Computed values

compound	space group	case	experiment	theory	remark	result
rhombohedral ordered Sc0.4In0.2Ga0.4N	R-3m, No. 166	-	-	LAK	-	atomic volume 11 A^3/atom
monoclinic PbSn3O4	Cm, No. 8	-	-	rev-vdW-DF2	-	a-axis length 5.120 Å; b 4.714 Å; c-axis lattice parameter 12.05 Å; mass density 7.163 g/cm^3; nearest-neighbor distance averaged over all atoms 2.169 Å; interaxial angle β in the conventional cell 91.33 degrees
fluorite-type CoSi2	Fm-3m	-	-	GGA-PBEsol	-	DOS near EF (about ±0.2 eV) 0.340 states/eV per atom; average Fermi velocity 7.579 10⁵ m/s
rhombohedral LaBi2FeO6	R3, No. 146	at 20 GPa	-	GGA-PBEsol	-	a-axis length 5.786 Å; c-axis lattice parameter 12.96 Å; mass density 9.392 g/cm^3; nearest-neighbor distance averaged over all atoms 2.062 Å
tetragonal InGa2PBi2	I-4m2, No. 119	-3% (001) biaxial strain	-	GGA-PBEsol	-	a-axis length 4.191 Å; c-axis lattice parameter 19.45 Å; mass density 6.835 g/cm^3; nearest-neighbor distance averaged over all atoms 2.593 Å; shortest P–neighbor distance in the first coordination shell 2.447 Å; maximum first-shell bond length around phosphorus 2.447 Å
orthorhombic ordered Mg0.25Cd0.5Hg0.25Se	Pmm2, No. 25	ε_[010] = +3%, uniaxial	-	GGA-PBE	-	a-axis length 4.375 Å; b 8.965 Å; c-axis lattice parameter 6.026 Å; mass density 5.379 g/cm^3; nearest-neighbor distance averaged over all atoms 2.654 Å; shortest Hg–neighbor distance in the first coordination shell 2.705 Å
tetragonal Sr2TiSnO6	I4/m, No. 87	-	-	GGA-PBEsol	-	average electron effective mass 0.63 m_e
MgZn3S2Te2	P3m1	-	-	PET-OMAD-S (machine-learned potential)	-	bulk modulus 55 GPa
monoclinic ordered GeS0.25Se0.75	Pm, No. 6	-	-	r²SCAN+rVV10	-	atomic volume 23 A^3/atom
rhombohedral NiO (nickel(II) oxide)	R-3m, No. 166	-	NiO (Fm-3m): volume 9.12 Å³/atom (diffraction)	GGA-PBE	-	atomic volume 9 A^3/atom
hexagonal RuBr3 (ruthenium(III) bromide)	P63/mcm, No. 193	+2.4% (0001) biaxial strain	-	optB88-vdW	-	DOS near EF (about ±0.2 eV) 0.752 states/eV per atom
orthorhombic K2NaNiAs2	Ibam, No. 72	-	-	GGA-PBE	-	largest atomic spin magnetic moment 0.000 Bohr magnetons
tetragonal CsGaRe2O6	P4/mmm, No. 123	-	-	GGA-PBEsol	-	atomic volume 13 A^3/atom
monoclinic ordered Cd0.75Zn0.25Se	Pm, No. 6	at 4 GPa	-	HSE06@PBE	-	calculated band gap 1.7 eV
rhombohedral iron trifluoride	R-3c, No. 167	+3% (0001) biaxial strain	unstrained FeF3 (rhombohedral, R-3c): ordered moment 4.45 μB (for Fe, neutron diffraction)	DFT-LDA	doubtful: it relaxed to a cell whose proportions differ from the given one's by over 8%	maximum zone-centre vibrational frequency of the computational cell 690.0 cm-1; largest atomic spin magnetic moment 4.089 Bohr magnetons; total energy per atom referenced to zero strain 73.87 meV atom⁻¹; direction-averaged in-plane stress σip (positive for tension) -9.358 GPa
monoclinic PtAu2CoSi4	Pm, No. 6	-	-	MS2	-	DOS near EF (about ±0.2 eV) 0.351 states/eV per atom